rhombohedral BaTiO3 / PET-MAD-S 1.6 (machine-learned potential) / volume: 13.0 Å³/atom [expt.: volume 12.84 Å³/atom (diffraction)]
ordered Pb3CdS1.5Se2.5 (Pm) / PET-OMAD-S (machine-learned potential) / lowest q = 0 optical phonon frequency ν_opt (minus sign if imaginary): 25.94 cm^-1
MoReSe4, sheet / LDA (remark: doubtful: it includes the strain energy of another functional's geometry) / formation energy: -0.40 eV atom⁻¹
MgZnSe2 (R3m) / PBEsol / elastic constant C13: 35.57 GPa / elastic constant C33: 98.14 GPa / elastic constant C44: 15.36 GPa / polycrystalline Poisson's ratio ν (Hill average): 0.340 / polycrystalline longitudinal sound velocity: 4.387 km s⁻¹ / v_t (polycrystal): 2.159 km s⁻¹
Pb3ZrNb2O9 (P4mm), +1.6% uniaxial strain along [001], other dimensions held / PBEsol / mean NN distance: 2.148 angstrom / shortest O–X distance (X in the first shell): 1.965 angstrom / d_max from O to its first coordination shell: 2.267 angstrom
GeSi2O6 (C2), +1% uniaxial deformation along [100] / PET-OMat-S (machine-learned potential) / volume: 13.7 Å³/atom
Co5Ni3SiGe3 (P3m1) / PBEsol / density of electronic states g(E) within roughly 0.4 eV on either side of the Fermi level: 0.837 states/eV per atom / spin polarisation of the electronic states near the Fermi level: -9.70 % / largest on-site spin moment: 0.416 Bohr magnetons
indium gallium aluminum nitride (InGa4AlN6) (P3m1) / PBE0@PBE / calculated E_g^dir: 2.487 eV
CaSO4 (Pmn21) / PBEsol / calculated E_g^dir: 6.287 eV
cadmium tin selenide (CdSnSe2) (P4mm) / rev-vdW-DF2 / volume: 27.1 Å³/atom
V2MoRu intermetallic (Fm-3m), pressure: 6 GPa / WC / lowest q = 0 optical phonon frequency ν_opt (minus sign if imaginary): 212.0 cm^-1
Cr3Si-type Nb3Sb / CHGNet 0.3.0 (machine-learned potential) / lowest q = 0 optical phonon frequency ν_opt (minus sign if imaginary): 72.69 cm^-1
BaSrTiPbO6 (Pmm2) / PBE / a-axis length: 5.778 angstrom / lattice constant b: 5.807 angstrom / cell length c: 4.380 angstrom / density ρ: 6.509 g/cm3 / mean NN distance: 2.115 angstrom
anatase-type ZrO2 (I41/amd), (110)-plane biaxial strain: -3%, cell clamped out of plane / GW (G₀W₀@PBE) / calculated E_g^dir: 5.948 eV [expt.: unstrained ZrO2 (monoclinic, P21/c): smallest direct gap 5.3 eV (electron energy loss spectroscopy)]
PtSSe (P3m1), -2% uniaxial deformation along [1-100] / PBE+D3(BJ) / density of electronic states g(E) within roughly 0.4 eV on either side of the Fermi level: 0.210 states/eV per atom / ΔE vs. the undeformed cell: 3.372 meV atom⁻¹ / uniaxial stress σ (positive in tension): -2.908 GPa
tungsten titanium tin sulfide (WTi2SnS8) (C2/m), +1% uniaxial deformation along [001] / PBE / a-axis length: 11.74 angstrom / lattice constant b: 6.929 angstrom / cell length c: 7.522 angstrom / density ρ: 4.212 g/cm3 / mean NN distance: 2.440 angstrom / shortest Ti–X distance (X in the first shell): 2.429 angstrom
ordered Ga1.5Al0.5O3 (Cm) / MACE-MPA-0 (machine-learned potential) / volume: 10.5 Å³/atom
CoPdNi (P3m1), +3% biaxial strain in the (11-20) plane, other dimensions held / MACE-MPA-0 (machine-learned potential) / ΔE vs. the undeformed cell: 27.98 meV atom⁻¹ / average in-plane stress (σ_xx + σ_yy)/2 (tensile > 0): 10.83 GPa
tetragonal CaTiO3 / PBEsol / highest Γ-point phonon frequency of the simulation cell: 827.1 cm^-1
MnAu intermetallic (Pm-3m), +1% uniaxial deformation along [001] / r2SCAN / density of electronic states g(E) within roughly 0.4 eV on either side of the Fermi level: 0.376 states/eV per atom / largest on-site spin moment: 4.159 Bohr magnetons [expt.: unstrained MnAu (distorted CsCl type, P4/mmm): ordered moment 3.5 μB (for Mn)]
CLYC (Cs2LiYCl6) / optB88-vdW (remark: doubtful) / hole effective mass (harmonic mean over directions): 1.562 m₀
titanium vanadium silicide (TiV4Si3) (I4/mcm), biaxial ε_∥ = -2.4%, (001) plane / r2SCAN / ΔE vs. the undeformed cell: 21.93 meV atom⁻¹ / average in-plane stress (σ_xx + σ_yy)/2 (tensile > 0): -10.88 GPa
Th2Cu intermetallic (I4/mcm) / LDA (remark: doubtful) / density of electronic states g(E) within roughly 0.2 eV on either side of the Fermi level: 1.169 states/eV per atom
cubic GeTiO3 / RPBE (remark: doubtful) / hole effective mass (harmonic mean over directions): 1.457 m₀